{"formula": "Si2CGe", "sg": "P3m1", "xc": "DFT (LDA)", "remark": "doubtful: it includes the strain energy of another functional's geometry", "E_form [eV per atom]": 0.3}
{"formula": "PtZnAl4", "sg": "I422", "xc": "DFT-PBE", "near-Fermi-level density of states (DOS, window half-width ≈ 0.2 eV) [states/eV per atom]": 0.349}
{"formula": "WVS4", "sg": "P-6m2", "case": "+1% (0001) biaxial strain", "xc": "optB88-vdW", "near-Fermi-level density of states (DOS, window half-width ≈ 0.2 eV) [states/eV per atom]": 0.353, "electron spin polarization in an energy window around EF [%]": -39.71, "maximum local spin moment [μ_B]": 0.651}
{"formula": "ZrSSe", "case": "sheet", "xc": "DFT-HSE06", "theoretical bandgap [eV]": 1.3}
{"formula": "ordered WS1.5Te0.5", "sg": "P3m1", "xc": "rev-vdW-DF2", "CBM effective mass [m0]": 0.45}
{"formula": "CuGaOSe", "sg": "P3m1", "case": "using the CuGaOTe cell parameters", "xc": "DFT-PBE", "near-Fermi-level density of states (DOS, window half-width ≈ 0.2 eV) [states/eV per atom]": 0.458}
{"formula": "ordered Ge0.75Sn0.25", "sg": "P3m1", "xc": "DFT (LDA)", "remark": "without LO-TO splitting", "top zone-centre optical mode [cm^-1]": 276}
{"formula": "H12CrN4Cl2I", "sg": "C2/m", "xc": "DFT-PBEsol", "remark": "doubtful", "harmonic average of the effective mass of holes over crystal directions [m0]": 3.904}
{"formula": "3R-molybdenum(IV) selenide", "case": "biaxially strained by -3% in the (0001) plane, cell otherwise fixed", "xc": "PBE+D3(BJ)", "strain energy [meV per atom]": 27.73, "⟨σ∥⟩ (tension positive) [GPa]": -7.834}
{"formula": "Cu3SSe2", "sg": "Cmcm", "xc": "DFT-r2SCAN", "E_form [eV per atom]": -0.2}
{"formula": "Ti4CN3", "sg": "C2/m", "case": "-1.2% (001) biaxial strain", "xc": "GFN1-xTB (tight binding)", "atomic volume [Å^3/atom]": 9}
{"formula": "TiTaWMo", "sg": "Cmm2", "case": "-0.8% biaxial strain in the (010) plane", "xc": "DFT-PBE", "near-Fermi-level density of states (DOS, window half-width ≈ 0.2 eV) [states/eV per atom]": 1.099, "strain energy [meV per atom]": 1.551, "⟨σ∥⟩ (tension positive) [GPa]": -2.039}
{"formula": "Cd2GeSiO6", "sg": "R3", "case": "+2.4% strain applied along the [0001] axis", "xc": "DFT-PBEsol", "remark": "without LO-TO splitting", "top zone-centre optical mode [cm^-1]": 705}
{"formula": "BN", "sg": "F-43m", "xc": "DFT (LDA)", "atomic volume [Å^3/atom]": 6, "experiment": "volume = 5.91 Å³/atom (diffraction)"}
{"formula": "CaCu5-type LaCo5", "sg": "P6/mmm", "case": "+1.6% (11-20) biaxial strain", "xc": "DFT-PBE", "net magnetization [μB/atom]": 1.2, "experiment": "unstrained LaCo5 (CaCu5 type, P6/mmm): saturation moment per atom = 1.18 μB (4.2 K)"}
{"formula": "KSrWNbO6", "sg": "F-43m", "xc": "DFT-r2SCAN", "E_form [eV per atom]": -2.8}
{"formula": "Ti2CdSi", "sg": "Pmmm", "xc": "DFT-PBEsol", "E_form [eV per atom]": -0.3}
{"formula": "ordered HfS1.5Se0.5", "sg": "P3m1", "xc": "DFT-HSE06", "theoretical direct band gap [eV]": 2.182}
{"formula": "ScGa2Al2N5", "sg": "R3m", "case": "P = 2.5 GPa", "xc": "DFT (LDA)", "harmonic average of the effective mass of holes over crystal directions [m0]": 0.701}
{"formula": "Si4C", "sg": "Cm", "case": "+1% (0001) biaxial strain", "xc": "DFT-PBEsol", "near-Fermi-level density of states (DOS, window half-width ≈ 0.2 eV) [states/eV per atom]": 0.127, "strain energy [meV per atom]": 1.620, "⟨σ∥⟩ (tension positive) [GPa]": 1.803}
{"formula": "hexagonal WC", "sg": "P-6m2", "case": "-1.5% biaxial strain in the (0001) plane", "xc": "PET-OMAD-S (machine-learned potential)", "atomic volume [Å^3/atom]": 10, "experiment": "unstrained WC (P-6m2): volume = 10.32 Å³/atom (diffraction)"}
{"formula": "LiPdGaH6", "sg": "P-31c", "xc": "DFT-r2SCAN", "near-Fermi-level density of states (DOS, window half-width ≈ 0.4 eV) [states/eV per atom]": 0.128}
{"formula": "Cs2Pb2Br3I3", "sg": "Cmmm", "case": "+0.75% (010) biaxial strain", "xc": "PBE0@PBE", "theoretical bandgap [eV]": 2.6, "experiment": "Cs2Pb2Br3I3 (alloy, Pnma): band gap = 2.17 eV (film, 295 K, optical absorption)"}
{"formula": "3R-gallium monoselenide", "case": "-1% (0001) biaxial strain", "xc": "PBE+D3(BJ)", "remark": "doubtful", "static dielectric constant κ": 10, "experiment": "unstrained GaSe (phase not stated): static permittivity = 6.2 (along c)"}